DFT results

When Cu2HgSiSeS2Te (space group Cm) is calculated with SevenNet-l3i5 (machine-learned potential) (remark: without LO-TO splitting), the highest zone-center phonon frequency is 450 cm⁻¹. When HgTe (zinc blende, F-43m) is measured, the highest zone-centre phonon is 116 cm⁻¹ (film, 1.5 K, resonant Raman scattering). We ran SG4 on zinc-blende HgTe (uniaxial strain ε = +2% along [111]) (remark: without LO-TO splitting) and found that its highest zone-center phonon frequency is 108 cm⁻¹.